Simulation summary

Task: estimate the r2SCAN meta-GGA result for Al1 Au6 Co1 in P4/mmm (remark: not the ground state).
Answer: volume 16.5 Å3/atom

Q: What does SevenNet-l3i5 (machine-learned potential) give for As2 Cd1 Sn1 in Pmm2?
A: The volume is 29.6 Å3/atom.

Task: estimate the PET-MAD-S 1.6 (machine-learned potential) result for Cu2 Ge1 Te4 Zn1 in Ama2 (uniaxial [010] strain of -0.75%).
Answer: volume 27.2 Å3/atom

Q: What does r2SCAN meta-GGA give for C12H30I4N2 in C2/m (at 1.5 GPa)?
A: The volume is 10.3 Å3/atom.
As measured, C12H30I4N2 (C2/m) at ambient pressure has a volume of 11.72 Å³/atom (295 K, diffraction).

Task: estimate the DFT (PBEsol) result for Cd1 Pb2 Sn1 Te4 in Cccm (uniaxial [100] strain of -1.6%).
Answer: volume 31.0 Å3/atom

Q: What does rev-vdW-DF2 give for S1 Sb2 Se1 Te1 in C2/m (-2% biaxial strain parallel to (100))?
A: The volume is 27.6 Å3/atom.

Q: What does r2SCAN meta-GGA give for Br1 Cl1 Cs1 Li1 O8 in R3m?
A: The volume is 15.5 Å3/atom.

Task: estimate the r²SCAN+rVV10 result for LaIrPtSi2 in P4/nmm.
Answer: volume 17.7 Å3/atom

Task: estimate the HSE06 hybrid DFT result for Cs3 F1 Po1 in Pm-3m.
Answer: volume 41.7 Å3/atom

Task: estimate the r²SCAN+D3(BJ) result for C10H8BrN3O2 in P2_1/m.
Answer: volume 10.6 Å3/atom
In experiments on C10H8BrN3O2 (P21/m), the volume is 11.25 Å³/atom (295 K, diffraction).

Q: What does HSE06 hybrid DFT give for FePd3Cu in Cmcm?
A: The volume is 14.0 Å3/atom.

Q: What does PET-OMat-S (machine-learned potential) give for Ho1 Na1 O2 in C2/m (P2/m ordered phase, 50% dissimilar pairs)?
A: The volume is 14.0 Å3/atom.

Task: estimate the DFT-LDA result for LaB4C4 in P-6m2 (+1.2% biaxial strain in the (0001) plane).
Answer: volume 12.8 Å3/atom

Task: estimate the optB88-vdW result for Ca2 Rh1 in Fm-3m.
Answer: volume 26.8 Å3/atom

Q: What does vdW-DF-cx give for Sn2Si5C in I-4 (+3.6% biaxial strain in the (001) plane)?
A: The volume is 20.9 Å3/atom.

Q: What does PET-OMat-S+D3(BJ) (machine-learned potential) give for As1 In2 P1 in R-3m?
A: The volume is 27.4 Å3/atom.